Calculated properties

ordered Sn0.25Ge0.75 [P3m1, no. 156], under biaxial strain of +1.5% in the (11-20) plane / revPBE+D3(BJ) / density of states within about 0.2 eV of the Fermi level 0.075 states/eV per atom
Pt1 S4 W1 [P-6m2, no. 187], under biaxial strain of +2% in the (0001) plane, other dimensions fixed / PBE+D3(BJ) / mean distance to the nearest neighbour 2.431 Å / shortest distance from W to its first shell of neighbours 2.445 Å / longest distance from W to its first shell of neighbours 2.445 Å
zirconium monoarsenide (ZrAs) [F-43m, no. 216] / PET-OMat-S (machine-learned potential) / formation energy -0.44 eV per atom
yttrium oxide (Y2O3) [R-3c, no. 167], under biaxial strain of -1.5% in the (0001) plane / HSE06@PBE / calculated smallest direct gap 6.484 eV [measured: unstrained Y2O3 (cubic, Ia-3): band gap 5.6 eV]
antimony sulfobromide (SbSBr) [Pnma, no. 62], under biaxial strain of -1% in the (010) plane / PBE+D3 / hole mass (harmonic mean over directions) 0.633 m_e
Fe9 Pd2 Pt1 [P4/mmm, no. 123] / MACE-MPA-0 (machine-learned potential) (remark: without LO-TO splitting) / highest zone-center phonon frequency 200 cm⁻¹
Al2 La3 O9 Sc1 [P4/mmm, no. 123] / DFT-PBE / density 6.128 g/cm³ / mean distance to the nearest neighbour 2.077 Å / lattice constant a 3.928 Å / lattice constant c 11.59 Å / mean distance from the Sc site to its 6 nearest neighbours 2.006 Å
N3 Nb1 Ti2 [C2/m, no. 12], under biaxial strain of -1% in the (001) plane / DFT-PBEsol / lattice constant a 15.50 Å / lattice constant b 2.980 Å / lattice constant c 5.280 Å / density 6.645 g/cm³ / mean distance to the nearest neighbour 2.104 Å / shortest distance from Ti to its first shell of neighbours 2.081 Å
Ba2 O6 Sn1 Ti1 [Amm2, no. 38], +1.6% axial strain in the [100] direction / DFT-PBEsol / static dielectric constant 31.0
Cd1 Pb1 S1 Se1 [R3m, no. 160], under biaxial strain of +1.6% in the (0001) plane, other dimensions fixed / DFT-r2SCAN / calculated smallest direct gap 1.232 eV
Ga2PAs [P-4m2], +1.5% shear strain between [110] and [001] / PBE0@PBE / calculated band gap 2.24 eV [measured: unstrained Ga2PAs (alloy, F-43m): band gap 2.0 eV (300 K)]
zirconium diselenide (ZrSe2), 2D slab, +2.4% uniaxial strain along the shortest lattice vector / GFN1-xTB (tight binding) / energy relative to the unstrained cell 3.339 meV/atom / uniaxial stress, positive in tension 1.019 N/m
La2 Mg1 O4 [I4/mmm, no. 139], under biaxial strain of -0.8% in the (001) plane / PET-OMat-S+D3(BJ) (machine-learned potential) / energy relative to the unstrained cell 1.365 meV/atom / mean in-plane stress, positive in tension -2.089 GPa
Cl2 In1 N2 V1 [Cm, no. 8], under biaxial strain of -2% in the (100) plane / PET-MAD-S 1.6+D3(BJ) (machine-learned potential) / volume 18.4 Å³ per atom
In4 Mg3 N8 Zn3 [C2, no. 5] / DFT-r2SCAN / mean electron effective mass 0.06 electron masses
SiGe [R3m] / GFN1-xTB (tight binding) / lowest optical phonon at the zone centre (negative if imaginary) 70.41 cm⁻¹
CuAu-ordered Ga0.5Al0.5N, +1.5% axial strain in the [001] direction / DFT (LDA) / calculated smallest direct gap 2.955 eV
B3 aluminum phosphide, under biaxial strain of -2% in the (001) plane / GFN1-xTB (tight binding) / energy relative to the unstrained cell 5.756 meV/atom / mean in-plane stress, positive in tension -2.208 GPa
titanium monosilicide (TiSi) [Cmmm, no. 65] / DFT-PBEsol / volume 14.1 Å³ per atom
Al1 Mn2 V1 [Pm-3m, no. 221] / MACE-MPA-0 (machine-learned potential) / shear modulus (Hill average) 98.06 GPa / Young's modulus (Hill average) 245.6 GPa / highest zone-centre vibration of the computed cell 315.5 cm⁻¹ / energy relative to the Fm-3m order 24.51 meV/atom / Poisson's ratio (Hill average) 0.252 / longitudinal speed of sound in a polycrystal 6.841 km/s
C1 N2 Nb3 Ta3 [P3m1, no. 156], under biaxial strain of -1.5% in the (0001) plane / MACE-MPA-0 (machine-learned potential) / energy relative to the unstrained cell 8.284 meV/atom / mean in-plane stress, positive in tension -6.663 GPa
Hf1 In2 O6 Sr1 [R32, no. 155], at 12 GPa / DFT-PBEsol / lattice constant a 5.679 Å / lattice constant c 13.18 Å / density 8.009 g/cm³ / mean distance to the nearest neighbour 2.048 Å / mean distance from the In site to its 6 nearest neighbours 2.100 Å
C5 Nb4 V1 [R-3m, no. 166], at 2 GPa / DFT-PBEsol / lattice constant a 3.104 Å / lattice constant c 37.77 Å / density 7.631 g/cm³ / mean distance to the nearest neighbour 2.179 Å / shortest distance from C to its first shell of neighbours 2.118 Å / longest distance from C to its first shell of neighbours 2.219 Å
fluorite-type tin dioxide / vdW-DF-cx / density of states within about 0.2 eV of the Fermi level 0.023 states/eV per atom / shear modulus (Hill average) 58.40 GPa / Young's modulus (Hill average) 158.9 GPa / elastic constant C11 466.4 GPa / elastic constant C12 51.08 GPa / elastic constant C44 15.42 GPa [measured: SnO2 (P42/mnm): shear modulus 98 GPa (polycrystal, ultrasonic), Young's modulus 236 GPa (298 K)]
Mo2GaC MAX phase [P63/mmc], +1.5% biaxial strain in the (0001) plane, other dimensions held / DFT-PBE / density of states within about 0.2 eV of the Fermi level 0.581 states/eV per atom
BaCu3Mn4O12 [Im-3] / PBE+U / volume 10.6 Å³ per atom
Fe7 Ni1 [Cmmm, no. 65] / DFT-PBE (remark: doubtful: it includes the strain energy of another functional's geometry) / formation energy 0.03 eV per atom
manganese disulfide (MnS2) [Pa-3, no. 205], in the MnSe2 lattice / DFT-r2SCAN / density of states within about 0.4 eV of the Fermi level 0.351 states/eV per atom / spin polarisation near the Fermi level 62.36 % / largest spin moment on one atom 3.542 μB [measured: unstrained MnS2 (Pa-3): ordered moment 5 μB (for Mn, 4.2 K)]
Fe2 Ge2 Mn1 Ni1 [P3m1, no. 156] / MACE-MPA-0 (machine-learned potential) / shear modulus (Hill average) 53.54 GPa / Young's modulus (Hill average) 141.1 GPa / elastic constant C11 240.2 GPa / elastic constant C12 107.2 GPa / elastic constant C13 61.31 GPa / elastic constant C33 229.4 GPa
SnGeSi2O8 [Cmmm], at 10 GPa / DFT-PBEsol / calculated band gap 2.97 eV
cuprite cuprous oxide, under biaxial strain of +3% in the (111) plane / DFT (LDA) (remark: doubtful: it includes the strain energy of another functional's geometry) / energy relative to the unstrained cell 13.46 meV/atom
TiTaRu2 [Fm-3m] / MACE-MPA-0 (machine-learned potential) / bulk modulus 220 GPa